compound	symmetry	case	theory	remark	result	experiment
SnTiSSe<sub>3</sub>	Pm	-	PBE+D3(BJ)	-	lattice constant a 5.867 Å; lattice constant b 3.582 Å; lattice constant c 6.537 Å; density 5.265 g/cm³; mean distance to the nearest neighbour 2.543 Å; β of the conventional cell 90.03 °	-
AgSn2	I4/mmm	-	GGA-PBEsol	-	volume 23 Å³ per atom	-
CaMgO<sub>2</sub>(10-10) slab	R-3m	t<sub>film</sub> = 4.6 Å	GGA-PBE	-	electron affinity 1.1 eV	-
AgCu3O2	R-3m	-	GGA-PBE	doubtful	bulk modulus 70 GPa	-
tin(II) oxide	-	F<sub>O</sub> in a sheet, 25% F doping	GGA-PBEsol	-	height between the outermost atoms 2.559 Å; mean distance from the doped site to its 4 nearest neighbours 2.368 Å; change in area per atom -1.377 %	-
InBNSb	R3m	O<sub>N</sub>, 1 out of 7	GGA-PBE	doubtful: it includes the strain energy of another functional's geometry	substitution energy -1.4 eV	-
Mg<sub>5</sub>S<sub>3</sub>Te<sub>2</sub>	I-4m2	-	HSE	-	calculated smallest direct gap 2.857 eV	-
AlCu<sub>2</sub>Co<sub>2</sub>(110) slab	Imm2	t<sub>film</sub> = 8.3 Å	GGA-PBEsol	-	mean distance to the nearest neighbour 2.423 Å; distance between the film's outermost nuclei 6.657 Å; shortest distance between two atoms 2.342 Å	-
MoTaS<sub>2</sub>Se<sub>2</sub>	P3m1	Ta<sub>Mo</sub><sup>0</sup>, 24-site supercell	PBE+D3(BJ)	-	mean outward shift of the defect site's first shell of neighbours 0.026 Å; largest shift of a host atom 0.034 Å	-
SnZrPb<sub>2</sub>O<sub>6</sub>	P4mm	-	GGA-PBEsol	-	volume 14 Å³ per atom	-
Al<sub>2</sub>Ga<sub>4</sub>P<sub>5</sub>N	C2	V<sub>Ga</sub><sup>0</sup> (next to 4 P), 36-site supercell	r²SCAN	-	mean outward shift of the defect site's first shell of neighbours -0.144 Å; largest shift of a host atom 0.320 Å	-
WSSe	P-3m1	two-dimensional structure, 1 layer thick	r²SCAN+D3(BJ)	-	mean electron effective mass 0.33 electron masses	-
PdPtFe<sub>2</sub>(110) slab	Pmmm	t<sub>film</sub> = 8.7 Å	WC	doubtful: it includes the strain energy of another functional's geometry	surface energy 2.2 J/m²	-
Ga<sub>3</sub>AlH<sub>12</sub>	R-3m	-	PET-OMat-S (machine-learned potential)	-	shear modulus (Hill average) 27.16 GPa; Young's modulus (Hill average) 61.78 GPa; highest zone-centre vibration of the computed cell 1725 cm⁻¹; energy of mixing from AlH3 and GaH3 in the Fd-3m structure 10.85 meV/atom	-
HfZrGeSnO<sub>8</sub>	I-4	H<sub>i</sub><sup>0</sup>, 24-site supercell	GGA-PBE	-	net spin moment of the cell 1 μB; largest spin moment on one atom 0.743 μB	-
Ba2Mg4PbSb3	P-4m2	-	r²SCAN+rVV10	-	density of states within about 0.4 eV of the Fermi level 0.335 states/eV per atom	-
GaAlO3	R-3	N substituting for O, 8.33% N	GGA-PBEsol	-	calculated widest gap near the Fermi level 2.698 eV; calculated gap between filled and empty levels 0.453 eV	GaAlO3 (alloy, R-3c): band gap = 6.45 eV (film, XPS energy-loss onset)
t-hafnium(IV) oxide(100) slab	-	t<sub>film</sub> = 7.2 Å	GGA-PBE	-	surface energy 0.9 J/m²	-
In6Ga2P6AsSb	Cm	-	GGA-PBE	-	volume 26 Å³ per atom	-
Co2NiSi6	Immm	(100) surface, 5.7 Å film	GGA-PBE	-	density of states within about 0.2 eV of the Fermi level 0.494 states/eV per atom	-
Li<sub>5</sub>NCl<sub>2</sub>(11-20) slab	R-3m	t<sub>film</sub> = 9.0 Å	r²SCAN	-	surface energy 0.5 J/m²	-
SiC	P63/mmc	(10-10) surface, 4.9 Å film	GGA-PBEsol	doubtful: the gap is so narrow that the bands may be crossed or inverted	calculated band gap 0.1 eV	bulk SiC (phase not stated): band gap = 2.86 eV (298 K, one of two polymorphs)
MoPt2Si3	Pmc21	As substituting for Si (next to 1 Mo, 5 Pt and 2 Si), 1 in 12	LAK	-	density of states within about 0.4 eV of the Fermi level 0.211 states/eV per atom	-
MoWTe<sub>4</sub>	Pmn2<sub>1</sub>	-	PBE+D3(BJ)	-	formation energy -0.2 eV per atom	-
Al6S7	P21/m	-	GGA-PBEsol	-	density 2.775 g/cm³; mean distance to the nearest neighbour 2.390 Å; lattice constant a 8.320 Å; lattice constant b 3.552 Å; lattice constant c 15.92 Å; β of the conventional cell 100.7 °	-
Au<sub>3</sub>Pt	C2/m	-	GGA-PBE	-	density of states within about 0.2 eV of the Fermi level 0.397 states/eV per atom; mean Fermi velocity 7.643 10⁵ m/s	-
B2 NiAl	Pm-3m	(110) surface, 16.4 Å film	GGA-PBE	-	work function 4.8 eV	work function = 4.81 eV (CsCl structure (B2), (110) face, photoemission low-energy cutoff)
ZnCuS<sub>2</sub>	P3m1	-	GGA-PBE	-	density of states within about 0.2 eV of the Fermi level 0.515 states/eV per atom; mean Fermi velocity 3.623 10⁵ m/s	-
Ge<sub>2</sub>BiSbTe<sub>5</sub>	R3m	-	LDA	-	elastic constant C13 22.39 GPa; elastic constant C33 53.90 GPa; elastic constant C44 14.25 GPa	-
zinc germanium diarsenide	-	(110) slab, approximately 8 Å thick, with Bi on the outermost As sites	GGA-PBEsol	-	electron affinity 4.3 eV	-
rutile germanium(IV) oxide	P4<sub>2</sub>/mnm	V<sub>O</sub><sup>0</sup>, 24-site supercell	r²SCAN	-	mean outward shift of the defect site's first shell of neighbours -0.055 Å; largest shift of a host atom 0.110 Å	-
NbTaN<sub>2</sub>(100) slab	Amm2	t<sub>film</sub> = 10.3 Å	GGA-PBE	-	mean distance to the nearest neighbour 2.167 Å; distance between the film's outermost nuclei 8.703 Å; shortest distance between two atoms 2.043 Å	-